1. PC₂N (P222₁, No. 17): DFT (LDA) density of states within about 0.2 eV of the Fermi level 0.065 states/eV per atom
2. ScInN₂ (R3̄m, No. 166), +0.5% isotropic strain within the (0001) plane: DFT-PBE (remark: without LO-TO splitting) top optical phonon 588 cm⁻¹
3. Zr₂SnTiO₈ (I4̄2m, No. 121): MACE-MPA-0 (machine-learned potential) lowest optical phonon at the zone centre (negative if imaginary) 90.28 cm⁻¹
4. GaAl₃O₆ (Cm, No. 8): HSE06@PBE calculated band gap 5.4 eV [lab value: GaAl3O6 (alloy, R-3c): band gap = 7.88 eV (film, XPS energy-loss onset)]